First-principles data

DFT-PBE predicts that tetragonal SrPbZr₂O₆ [P4/mmm] has an average volume per atom of 14.6 Å3/atom.

DFT-PBEsol predicts that orthorhombic Bi₂Ga₂Al₂Se₉ [Pbam] has an average volume per atom of 26.8 Å3/atom.

PET-OMat-S (machine-learned potential) gives alpha-Ti₂O₃ (-0.5% uniaxial strain along [11-20]) an average volume per atom of 10.6 Å3/atom. In the lab, unstrained Ti2O3 (R-3c) shows a volume of 10.44 Å³/atom (diffraction).

r2SCAN+D3(BJ) gives AlB7As8 [Pmm2] an average volume per atom of 19.4 Å3/atom.

DFT-PBE gives trigonal Cd₃S₂Te [P3m1] an average volume per atom of 29.2 Å3/atom.

PET-OMat-S (machine-learned potential) gives tetragonal Cd₂SnSe₂Te [I4/mmm] an average volume per atom of 27.0 Å3/atom.

DFT-PBE predicts that Pb5S3Se2 [Imm2] has an average volume per atom of 28.3 Å3/atom.

DFT-PBEsol gives tetragonal SnScSbS₄ [I4̄m2] an average volume per atom of 22.8 Å3/atom.

DFT-PBE gives monoclinic GaAlO₃ [Cm] (-1% uniaxial strain along [010]) an average volume per atom of 10.3 Å3/atom.

DFT-PBEsol gives B2 ScAg [Pm-3m] an average volume per atom of 19.3 Å3/atom. Experimentally, it has a volume of 19.86 Å³/atom (diffraction).

DFT-PBEsol predicts that orthorhombic LaCoO₃ [Imma] has an average volume per atom of 10.9 Å3/atom. Experimentally, LaCoO3 (Pm-3m) has a volume of 11.15 Å³/atom (diffraction).

DFT-r2SCAN gives hexagonal TiWAl [P6̄m2] an average volume per atom of 15.8 Å3/atom.

GFN1-xTB (tight binding) gives monoclinic VMo₃S₆Se₂ [Pm] (remark: doubtful: it relaxed to a cell whose proportions differ from the given one's by over 8%) an average volume per atom of 17.4 Å3/atom.

DFT-r2SCAN gives hexagonal PdSe [P6₃mc] an average volume per atom of 22.0 Å3/atom. In the lab, PdSe (P42/mbc) shows a volume of 19.50 Å³/atom (153 K, diffraction).

DFT-PBEsol predicts that TlAgSe [P4/mmm] (at 15 GPa) has an average volume per atom of 22.3 Å3/atom. In experiments on TlAgSe (Pnma) at ambient pressure, the volume is 25.11 Å³/atom (diffraction).

MS2 predicts that Na3LiCl4 [P-43m] has an average volume per atom of 26.6 Å3/atom.

SevenNet-0 (machine-learned potential) gives SnGeCO [R3m] an average volume per atom of 15.5 Å3/atom.

DFT-PBEsol predicts that B2 YZn [Pm-3m] has an average volume per atom of 21.8 Å3/atom. As measured, it has a volume of 22.90 Å³/atom (diffraction).

DFT-PBEsol predicts that rhombohedral Ni₃Ag₃In₂ [R3m] (at 20 GPa) has an average volume per atom of 13.5 Å3/atom.

PBE+U predicts that K3Fe2F9 [P-62c] has an average volume per atom of 16.0 Å3/atom.

DFT-PBE gives monoclinic GeSi₅N₈ [Pm] (-1.6% biaxial strain in the (001) plane) an average volume per atom of 10.7 Å3/atom.

RPBE gives tetragonal Sr₂HfRuO₆ [I4/m] (+2% biaxial strain in the (100) plane) an average volume per atom of 13.8 Å3/atom.

DFT-PBEsol predicts that cubic K₂GaBO₄ [F4̄3m] has an average volume per atom of 13.5 Å3/atom.

DFT-PBEsol gives B2 AuZn an average volume per atom of 15.3 Å3/atom. Experiment gives it a volume of 16.23 Å³/atom (diffraction).